Ge1 O4 Si1 (I41md) by DFT (PBE) (remark: doubtful: it includes the strain energy of another functional's geometry) → formation energy -2.07 eV per atom
As3 P1 (Cm) by PBE+D3(BJ) → energy of mixing from P and As in the Cmce structure 29.90 meV/atom
YCBr, sheet by DFT (r2SCAN) → work function 4.46 eV
hcp Mg (P63/mmc) by DFT (PBEsol) → lattice constant a 3.175 Å, lattice constant c 5.153 Å; vs lab value: a = 3.2 Å (hcp)
Bi3 Sb1 Se3 Te3 (Cm) by PET-MAD-S 1.6+D3(BJ) (machine-learned potential) → bulk modulus 31 GPa
B2 Sc6 Sn1 Tl1 (Fm-3m) by PET-OMat-S (machine-learned potential) → shear modulus (Hill average) 61.87 GPa, Young's modulus (Hill average) 148.9 GPa, highest zone-centre vibration of the computed cell 534.8 cm⁻¹, energy of mixing from Sc3BSn and Sc3BTl in the Pm-3m structure -6.123 meV/atom, Poisson's ratio (Hill average) 0.203, longitudinal speed of sound in a polycrystal 5.762 km/s
BiSb3I12 (R3) by PBE+D3(BJ) → energy of mixing from BiI3 and SbI3 in the R-3 structure 0.363 meV/atom
Sb2 Se2 Te1 (R3m), ultrathin sheet, 2 layers by PBE0@PBE (remark: doubtful) → electron affinity 4.73 eV
orthorhombic GeS (Pnma), sheet, 1 layer by HSE03 → electron affinity 3.12 eV; vs lab value: GeS (Pnma): electron affinity = 4.11 eV (photoemission ionisation energy minus band gap)
Sb1 Sc1 Se1 Te2 (Cm), ultrathin sheet, 1 layer by DFT (LDA) → ionization energy 4.97 eV
TaNb5N6 (Pmm2), F substituting for N (site 4 of 4), 1 in 12 by DFT (LDA) (remark: doubtful: it includes the strain energy of another functional's geometry) → substitution energy 2.26 eV
Al1 Ga3 N4 (P-43m), B(Al), 1 in 4 by HSE06@PBE → calculated widest gap near the Fermi level 3.684 eV, calculated gap between filled and empty levels 3.684 eV; vs lab value: Al0.25Ga0.75N (alloy): optical gap = 4.2 eV (film, nanostructure, 10 K, approximate absorption edge, waveguide layer in GaN quantum dot heterostructure, photoluminescence excitation)
Ga1 N3 Sr3 (P63/m) by PET-OMat-S (machine-learned potential) → bulk modulus 60 GPa
Ag9 Au1 Bi2 (Cmmm) by PET-MAD-S 1.6 (machine-learned potential) → shear modulus (Hill average) 17.77 GPa, Young's modulus (Hill average) 49.94 GPa, highest zone-centre vibration of the computed cell 133.9 cm⁻¹, Poisson's ratio (Hill average) 0.406, longitudinal speed of sound in a polycrystal 3.148 km/s, transverse speed of sound in a polycrystal 1.254 km/s
C5 Hf2 Nb1 Ta2 (Cm), Zr(Ta) (site 2 of 2), 1 in 6 by DFT (PBE) (remark: doubtful: it relaxed to a cell whose proportions differ from the given one's by over 8%) → density of states within about 0.4 eV of the Fermi level 0.273 states/eV per atom
Al5BN4P2 (P3m1), neutral Al-on-P antisite (3-fold site), 36-atom cell by DFT (LDA) → mean outward shift of the defect site's first shell of neighbours 0.097 Å, largest shift of a host atom 0.226 Å
C1 N2 Ta3 (Pmm2), V(Ta)^0 (site 3 of 4), 24-atom cell, from the pure elements by DFT (PBEsol) → formation energy 6.56 eV
NiAl7 (P-1), neutral Al-on-Ni antisite, 32-atom cell by DFT (PBEsol) → density of states within about 0.4 eV of the Fermi level 0.413 states/eV per atom
BaAg2As2 (I4/mmm), (100) surface, 6.7 Å film by DFT (PBE) (remark: doubtful: it includes the strain energy of another functional's geometry) → surface energy 0.81 J/m²
C1 Ge2 Si1(11-20) (R3m), 3.5 Å film by PBE+D3(BJ) → electron affinity 4.13 eV
Mo1 Ta2 W1(010) (Immm), 9.2 Å film by DFT (r2SCAN) (remark: doubtful: it includes the strain energy of another functional's geometry) → surface energy 2.75 J/m²
As4 In5 P1 (R3m) by MACE-MPA-0 (machine-learned potential) → shear modulus (Hill average) 21.93 GPa, Young's modulus (Hill average) 58.15 GPa, elastic constant C11 91.73 GPa, elastic constant C12 40.91 GPa, elastic constant C13 34.40 GPa, elastic constant C33 98.65 GPa
As2 Ga2 In1 Sb1 (P3m1), Fe(Ga) (next to 1 As and 3 Sb), 1 in 8 by PET-OMat-S (machine-learned potential) → substitution energy 1.71 eV
Hf1 S1 Se1 (P21/m), ultrathin sheet, 1 layer by DFT (r2SCAN) → electron affinity 5.01 eV